First-principles data

At the r²SCAN level, the (110) surface of HfSnO4 (Cmmm) shows a surface formation energy of 1.45 J/m2.
According to r²SCAN, the (310) surface of Fe8Co (I4/mmm) has a work function Φ of 4.00 eV.
According to G0W0@r2SCAN (with r2SCAN's spin-orbit coupling added), SnTe (Pnma, #62) has a theoretical spin-orbit-corrected G0W0 minimum direct gap of 0.90 eV and a lowest direct bandgap relative to the fundamental bandgap (one-shot GW with spin-orbit interaction) of 0.38 eV.
At the Boltzmann equation in r2SCAN level, Hg2Ge2AsP3 (C2) shows a fraction of the phonon thermal conductivity carried by interband tunneling at 300 K (r2SCAN BTE) of 2.73 % and a mean fractional phonon linewidth at T = 300 K from r²SCAN Boltzmann transport calculations of 1.49 %.
At the Eliashberg theory (on r2SCAN's linear response, with PBEsol's spin-orbit correction) level, In2Te (R-3m, #166) (spin-orbit: if heavy) shows a coherence length ξ of the defect-free superconductor from r2SCAN, with any correction for spin-orbit interaction of 157 nm, a superconducting gap variation across the Fermi surface (r2SCAN, SOC-corrected where applicable) of 44 % and a product λ⟨ω²⟩ of EPC constant and mean square phonon frequency in r2SCAN, with any SOC correction of 56 meV².
At the r2SCAN, from the Fermi surface level, MoRh2 (Pnma, #62) shows an average plasma frequency of 3.83 eV.
According to HSE06, C2Ca-III (C2/m, #12) has a volume of 16.2 Å³/atom. In experiments on C2Ca (P-1), the volume is 16.32 Å³/atom (diffraction).
According to r2SCAN+rVV10, Ni4Pd5 (Immm) has a B0 of 189 GPa.
According to r²SCAN, S2Ti (P-3m1, #164) has a density of 3.07 g/cm³, an energy relative to the most stable decomposition products of -33 meV atom⁻¹ and an E_coh per atom of 5.03 eV per atom. In experiments on it, the density is 3.27 g/cm³ (C6) and the cohesive energy is 4.94 eV per atom (heats of formation).
According to r2SCAN+DMFT at 600 K with a fixed double counting, paramagnetic, with an assumed rate for phonons, Co3MoTi4 (P4/mmm, #123) (remark: with mostly assumed scattering) has a dc resistivity ρ at T = 600 K (DMFT) of 50 uOhm cm and a Seebeck coefficient S at T = 600 K from dynamical mean-field theory of -6.1 μV K⁻¹.
According to Boltzmann equation in r2SCAN, LuPaO4 (P4/mmm) has a fraction of the phonon thermal conductivity carried by interband tunneling at 300 K (r2SCAN BTE) of 5.00 %, a lattice thermal conductivity anisotropy ratio κ_max/κ_min at 300 K (BTE, r2SCAN) of 1.17, a lowest directional κL at 300 K (r2SCAN) of 9.30 W m⁻¹ K⁻¹, a mean fractional phonon linewidth at T = 300 K from r²SCAN Boltzmann transport calculations of 2.80 % and a directionally averaged lattice thermal conductivity κL at 300 K from the r2SCAN phonon BTE of 10.38 W m⁻¹ K⁻¹.
According to r2SCAN+rVV10, Fe2Zn (P-3m1, #164) has a net magnetic moment μ of 1.57 μB/atom.
At the r²SCAN level, Sc4ZnIn3 (P4/mmm) shows a largest site-resolved magnetic moment of 0.38 Bohr magnetons, a net magnetization of 0.00 T, an absolute spin polarisation at the Fermi level of 0.00 % and a lowest energy among non-FM spin configurations, referenced to FM of -7 meV per magnetic atom.
At the r²SCAN level, MnGa4O8 (C2/m) (remark: without LO-TO splitting) shows a highest-frequency Γ mode without LO–TO splitting of 795 cm⁻¹.
At the Boltzmann equation in r2SCAN level, AgZn2InTe4 (I-42m) shows a fraction of the phonon thermal conductivity carried by interband tunneling at 300 K (r2SCAN BTE) of 2.27 %, a lattice thermal conductivity anisotropy ratio κ_max/κ_min at 300 K (BTE, r2SCAN) of 1.07, a smallest principal value of the lattice thermal conductivity tensor at 300 K from the Boltzmann transport equation with r²SCAN of 3.61 W m⁻¹ K⁻¹, a mean fractional phonon linewidth at T = 300 K from r²SCAN Boltzmann transport calculations of 1.67 %, a directionally averaged lattice thermal conductivity κL at 300 K from the r2SCAN phonon BTE of 3.77 W m⁻¹ K⁻¹ and a r²SCAN κl,avg at T = 300 K and grain size d = 50 nm of 1.5 W m⁻¹ K⁻¹.
According to r²SCAN, In8Te (I4/mmm, #139) has a width of the hyperbolic energy window of 0.00 eV, a chroma √(a*² + b*²) of 3, a CIE 1976 lightness (L*) of 93.1, a color coordinate a* of 1, a CIE 1976 colour parameter b* of 2 and a lowest plasma energy Ep over electric-field directions of 6.02 eV.
According to r²SCAN, ErMnAl (Imma) has a density of 7.09 g/cm³, an energy relative to the most stable decomposition products of -17 meV atom⁻¹ and a Fermi-level density of states of 0.77 per eV per atom.
According to r²SCAN, MgV4Se8 (F-43m) has a volume of 21.5 Å³/atom.
At the r²SCAN level, the (10-10) surface plane of Au6Ge3Sr2 (R-3c, #167) (remark: perhaps lowered by a distortion) shows a surface formation energy of 0.55 J/m2.
According to r2SCAN+rVV10, the (02-21) surface plane of AsSb2Te (R-3m, #166) has a surface formation energy of 0.27 J/m2.
According to r²SCAN, CuRhSm2 (P21/m, #11) has a volume of 22.3 Å³/atom.
According to linear response in PBEsol, Hg7Na (Fm-3m, #225) (remark: relaxed again to a volume 9% smaller than its try's) has an electron-phonon coupling constant λ of 1.27.
At the PBEsol level, Er4GaS2 (Cmcm, #63) shows a ρ(300 K) of 79.8 uOhm cm.
At the r²SCAN level, ordered Mg0.5Cd0.5Ag3 (Pmm2, #25) shows a B0 of 92 GPa.